AgGaTe2 (I-42d): calculated and measured properties

### Debye temperature
| source | value | notes |
|---|---|---|
| r²SCAN+rVV10, from the elastic constants | 182 K | calculated |
| DFT-PBEsol | 186.9 K | calculated |
| DFT (LDA) | 190.4 K | calculated |
| PET-OMat-S (machine-learned potential) | 175.9 K | calculated |
| PET-OMAD-S (machine-learned potential) | 182.9 K | calculated |
| MACE-MPA-0 (machine-learned potential) | 168.1 K | calculated |
| r²SCAN+rVV10 | 184 K | calculated |
| DFT-r2SCAN | 187.5 K | calculated |
| SevenNet-l3i5+D3(BJ) (machine-learned potential) | 130.7 K | calculated |
| PBE+D3 | 176.4 K | calculated |
| SevenNet-l3i5 (machine-learned potential) | 159.1 K | calculated |
| WC | 174.3 K | calculated |
| DFT-PBE | 177.4 K | calculated |
| PET-MAD-S 1.6 (machine-learned potential) | 180.4 K | calculated |
| measured | 212 K | chalcopyrite |
| measured | 182 K | calorimetric, low-temperature heat capacity |

### Density
| source | value | notes |
|---|---|---|
| r²SCAN0 | 5.91 g/cm³ | calculated |
| HSEsol | 6.05 g/cm³ | calculated |
| DFT-r2SCAN | 5.85 g/cm³ | calculated |
| r²SCAN+rVV10 | 5.96 g/cm³ | calculated |
| r²SCANh | 5.88 g/cm³ | calculated |
| DFT-HSE06 | 5.82 g/cm³ | calculated |
| DFT (LDA) | 6.206 g/cm³ | calculated |
| DFT-PBE | 5.68 g/cm³ | calculated |
| DFT-PBEsol | 6.024 g/cm³ | calculated |
| HSE06+D3 | 6.15 g/cm³ | calculated |
| measured | 6.05 g/cm³ | chalcopyrite, X-ray |
| measured | 6.08 g/cm³ | chalcopyrite, 298 K |

### Cohesive energy
| source | value | notes |
|---|---|---|
| AFQMC on cohesion (with the RPA's size correction) | 2.98 eV/atom | calculated |
| DFT-PBE | 2.78 eV/atom | calculated |
| diffusion Monte Carlo on cohesion (with LDA's fixed nodes) | 3.01 eV/atom | calculated |
| DFT-r2SCAN | 2.9 eV/atom | calculated |
| r²SCAN+rVV10 | 3.1 eV/atom | calculated |
| the RPA on formation and cohesion (on PBEsol's orbitals) | 2.73 eV/atom | calculated |
| measured | 2.81 eV per atom | heat of atomization |